Simulation summary

CuPN2 (space group I-42d), +2.4% biaxial strain in the (001) plane
functional: MS0
volume: 9.7 Å³ per atom

trigonal SnTi2SSe5 (space group P3m1, no. 156)
functional: rev-vdW-DF2
volume: 22.8 Å³ per atom

tetragonal NbMoW2Ru4Co8 (space group I4mm, no. 107), at 2.5 GPa
functional: GGA-PBEsol
volume: 12.1 Å³ per atom

monoclinic Cu2HgGeS2Te2 (space group C2, no. 5)
functional: SevenNet-l3i5 (machine-learned potential)
volume: 24.6 Å³ per atom

ScCN2F (space group Cmcm)
functional: SevenNet-0 (machine-learned potential)
volume: 10.9 Å³ per atom

monoclinic AsOF (space group Cc, no. 9), +3% biaxial strain in the (100) plane
functional: rVV10
volume: 17.3 Å³ per atom

Eu2BiSb2 (space group Immm)
functional: GGA-PBEsol
volume: 29.7 Å³ per atom

Sc2Au4Cd3 (space group P-3m1)
functional: SOGGA
volume: 18.4 Å³ per atom

monoclinic HfTi2PdNi3P4 (space group Pm, no. 6), -1% biaxial strain in the (001) plane
functional: r²SCAN
volume: 14.0 Å³ per atom

cubic Rb2AgBiF6 (space group Fm-3m, no. 225)
functional: GGA-PBEsol
volume: 19.7 Å³ per atom

tetragonal ordered NiGe0.5Si0.5 (space group P4/nmm, no. 129), -3% biaxial strain in the (001) plane
functional: GGA-PBEsol
volume: 11.6 Å³ per atom

tetragonal MgNi2B2 (space group I4/mmm, no. 139)
functional: TM
volume: 9.7 Å³ per atom

rhombohedral Cd3Hg2SeTe4 (space group R3m, no. 160)
functional: SevenNet-0 (machine-learned potential)
volume: 35.4 Å³ per atom

tetragonal Y3Fe2Au (space group P4/mmm, no. 123)
functional: PET-OMat-S (machine-learned potential)
volume: 21.3 Å³ per atom

orthorhombic HgZn4S3Se2 (space group Imm2, no. 44), -2.4% biaxial strain in the (100) plane
functional: r²SCAN
volume: 21.4 Å³ per atom

orthorhombic hafnium trisulfide (space group Cmcm, no. 63), +2% biaxial strain in the (010) plane
functional: HSE06+D3
volume: 21.6 Å³ per atom

D022 VAl3 (space group I4/mmm), -1% biaxial strain in the (110) plane
functional: GGA-PBEsol
volume: 14.2 Å³ per atom

L21 Ni2CuSn, +3% uniaxial strain along [110]
functional: PET-OMat-S (machine-learned potential)
volume: 13.3 Å³ per atom
expt.: unstrained Ni2CuSn (Fm-3m): volume = 13.05 Å³/atom (diffraction)

NiTiO3 (space group R32), -1.5% biaxial strain in the (0001) plane
functional: rigid-ion Morse (force field)
remark: not the ground state
volume: 10.0 Å³ per atom
expt.: unstrained NiTiO3 (R-3): volume = 10.11 Å³/atom (diffraction)

tetragonal Ta8In (space group I4/mmm, no. 139)
functional: HISS
volume: 18.5 Å³ per atom

rhombohedral Zr2NiGa3 (space group R-3m, no. 166)
functional: GGA-PBEsol
volume: 15.8 Å³ per atom

hexagonal Ag3Sn (space group P63/mmc, no. 194)
functional: MACE-MPA-0 (machine-learned potential)
volume: 19.5 Å³ per atom
expt.: Ag3Sn (Pmmn): volume = 18.49 Å³/atom (diffraction)

hexagonal Y3PdIn5 (space group P-62m, no. 189), +0.75% uniaxial strain along [1-100]
functional: GGA-PBEsol
volume: 23.4 Å³ per atom

trigonal NiSn4 (space group P3121, no. 152)
functional: SevenNet-l3i5 (machine-learned potential)
volume: 23.3 Å³ per atom

Mn2Fe2Ni3 (space group R3m), at 10 GPa
functional: MEAM (force field)
volume: 11.0 Å³ per atom

monoclinic HfV2Te4 (space group Cm, no. 8)
functional: GGA-PBEsol
volume: 23.8 Å³ per atom

monoclinic C6H18Si2Se (space group C2/c, no. 15)
functional: rVV10
volume: 10.1 Å³ per atom

Cd8Pb (space group I4/mmm)
functional: r²SCAN
volume: 23.0 Å³ per atom

rhombohedral MnCr2SiSe6 (space group R3, no. 146)
functional: r²SCAN
volume: 20.5 Å³ per atom

rhombohedral Bi6O8S (space group R-3, no. 148), at 7.5 GPa
functional: SevenNet-l3i5 (machine-learned potential)
volume: 16.0 Å³ per atom

InB4PSb4 (space group I-4)
functional: GGA-PBEsol
volume: 18.8 Å³ per atom

tetragonal Rb2SnClBr5 (space group I4mm, no. 107)
functional: SCAN+rVV10
volume: 32.2 Å³ per atom